First-principles data

When wurtzite gallium(III) phosphide is calculated with vdW-DF2, the calculated band gap E_g is 0.77 eV. Experimentally, GaP (wurtzite, P63mc) has a band gap of 2.13 eV (nanostructure, 4 K).
We ran HSE06 on orthorhombic NbVSi(001) surface (Pnma) (thickness t = 11.8 Å) and found that its calculated band gap E_g is 0.00 eV.
We ran HSE06 on monoclinic InAuAs₂(010) surface (C2/m) (thickness t = 7.4 Å) (remark: doubtful: it includes the strain energy of another functional's geometry) and found that its surface formation energy is 0.67 J m⁻².
When the (100) surface of LaAuO3 (P21/m) (15.3 Å film) is calculated with r2SCAN+rVV10, the ionization potential is 4.39 eV.